DFT-PBEsol gives Ir3Ni [I4/mmm] an atomic volume of 13.2 Å³ per atom.

HSE06@PBE gives the SnGeSeTe(11-20) surface [R3m] (t_film = 10.5 Å) a calculated Eg^dir of 1.032 eV.

M05-2X gives La2ZnVO6 [R-3] (remark: doubtful) a calculated largest gap near EF of 7.470 eV.

BLYP predicts that F substituting for O (site 14 of 15) in Ti8O15 [P-1] (1 in 30) has a density of electronic states g(E) within roughly 0.4 eV on either side of the Fermi level of 0.543 states/eV per atom, a degree of spin polarisation around EF of 18.32 %, a net spin magnetization integrated over the cell of 2.973 μB and a maximum local spin moment of 0.405 μB.

hybrid DFT (HSE06) predicts that the (110) surface of Co4CuGa5 [P4/mmm] (8.0 Å film) has a net spin moment of 0.63 μ_B/atom.

hybrid DFT (HSE06) gives the point defect As_Sn in alpha-PbO2-type tin dioxide [Pbcn] (1 out of 8) a calculated largest gap near EF of 2.231 eV and a calculated energy of the lowest unoccupied state relative to the highest occupied state of 0.000 eV. As measured, SnO2 (Pbcn) has a band gap of 3.74 eV (film, optical transmission).

SG4 gives Ag3InGa2Se6 [C2/m] an atomic volume of 20.2 Å³ per atom.

vdW-DF2 gives Au2AlGaS4 [I222] an enthalpy of formation of -0.76 eV/atom.

optPBE-vdW predicts that Pd substituting for Ta in TaSi2 [P3212] (1 in 9) (remark: doubtful: the average over energy may be far from the value at the Fermi level itself, and can even change the other way) has a density of electronic states g(E) within roughly 0.4 eV on either side of the Fermi level of 0.319 states/eV per atom.

GFN1-xTB (tight binding) predicts that B7N5P2 [R3m] has a density of electronic states g(E) within roughly 0.4 eV on either side of the Fermi level of 0.038 states/eV per atom.

DFT-PBEsol predicts that La2PdGe2 [C2/m] has a density of electronic states g(E) within roughly 0.2 eV on either side of the Fermi level of 0.662 states/eV per atom, a Hill shear modulus of 26.22 GPa, a Young's modulus (Voigt–Reuss–Hill average) of 69.89 GPa, a ν (Hill average) of 0.333, a polycrystalline longitudinal sound velocity of 3.757 km s⁻¹ and a polycrystalline transverse sound velocity of 1.881 km s⁻¹.

DFT (r2SCAN) gives the point defect Ag_W in tungsten digermanide (WGe2) [I4/mmm] (1 out of 9) a lattice parameter a of 3.345 Å, a unit-cell parameter c of 8.249 Å, an average bond length at the dopant site (10 nearest neighbors) of 2.786 Å and a relative change in volume per atom of 2.124 %.

HSE06+D3(BJ) gives a vanadium-for-Ta substitution (site 1 of 2) in 4Hb-tantalum disulfide [P63/mmc] (1 out of 12) a maximum local spin moment of 2.083 μB.

DFT-PBEsol gives K2CrOF5 [Cmcm] an enthalpy of formation of -2.59 eV/atom.

DFT (r2SCAN) gives the CaTl3(311) surface [Pm-3m] (t_film = 4.3 Å) a workfunction of 3.60 eV.

hybrid DFT (HSE06) gives the point defect P_Se (site 1 of 2) in Zn5SSe2Te2 [Cm] (1 out of 6) (remark: doubtful: it includes the strain energy of another functional's geometry) a ΔE_sub of 2.26 eV.

hybrid DFT (HSE06) gives the neutral point defect Va_Al (site 3 of 3) in ScGa3Al3N7 [Cm] (vs. pure elements, 42 atoms/cell) (remark: doubtful: it includes the strain energy of another functional's geometry) a formation enthalpy of 9.59 eV.

DFT (r2SCAN) gives a neutral I vacancy in a sheet of CoTeI (36-atom cell) a workfunction of 5.16 eV.

hybrid DFT (HSE06) predicts that the Cs2Sb(110) surface [Pnma] (t_film = 8.8 Å) has a calculated Eg^dir of 0.170 eV.

hybrid DFT (HSE06) predicts that the (110) surface of SrMg2Y [P4/mmm] (11.1 Å film) (remark: doubtful: it includes the strain energy of another functional's geometry) has a surface energy per unit area of 0.69 J/m².

DFT-PBEsol gives the SiSn(10-10) surface [P-3m1] (11.0 Å thick hydrogen-passivated film) a calculated Eg^dir of 0.716 eV.

DFT (r2SCAN) gives the Sc2NiAl(110) surface [P4/mmm] (t_film = 9.1 Å) a density of electronic states g(E) within roughly 0.2 eV on either side of the Fermi level of 0.775 states/eV per atom.

hybrid DFT (HSE06) gives the point defect Pb_Mg in double perovskite MgLa2GeO6 (1 out of 4) a calculated largest gap near EF of 3.636 eV and a calculated energy of the lowest unoccupied state relative to the highest occupied state of 3.636 eV.

HISS predicts that the point defect Co_Fe in FeIrPt6 [C2/m] (1 out of 4) has a density of electronic states g(E) within roughly 0.4 eV on either side of the Fermi level of 0.429 states/eV per atom, a degree of spin polarisation around EF of -5.81 %, a net spin magnetization integrated over the cell of 20.76 μB and a maximum local spin moment of 3.883 μB.

PET-MAD-S 1.6 (machine-learned potential) predicts that MgIn2Ga2 [P4/mbm] (remark: without LO-TO splitting) has a highest phonon wavenumber at q = 0 (without LO–TO splitting) of 222 cm^-1.

r²SCAN+SOC gives the Hf3P(010) surface [Cmcm] (t_film = 15.4 Å) a workfunction of 4.02 eV.

r²SCAN+D3(BJ) gives the point defect Si_N in anti-ReO3 copper(I) nitride (11.1% Si doping) a net spin magnetization integrated over the cell of 1 μB and a maximum local spin moment of 0.106 μB.

MACE-MPA-0 (machine-learned potential) predicts that Sn substituting for Ti in Ti2In5 [P4/mbm] (1 in 8) has a ΔE_sub of 1.37 eV.

SG4 gives a thin (001)-oriented layer of NbV6Mo2 (approximately 9 Å thick, indexed in the ordered unit cell, with Ta on the outermost V sites) a workfunction of 3.57 eV.

r²SCAN+SOC gives the (001) surface of TiTaGe [I4/mmm] (7.1 Å film) a workfunction of 3.67 eV.

TM gives the point defect Pt_Ir in YIrSn [Pnma] (1 out of 8) a density of electronic states g(E) within roughly 0.4 eV on either side of the Fermi level of 0.570 states/eV per atom.

DFT (r2SCAN) gives the Zr8Au(001) surface [I4/mmm] (t_film = 8.4 Å) a mean nearest-neighbour distance of 2.993 Å, a slab thickness between the outermost nuclei of 6.490 Å and a shortest interatomic distance d_min of 2.935 Å.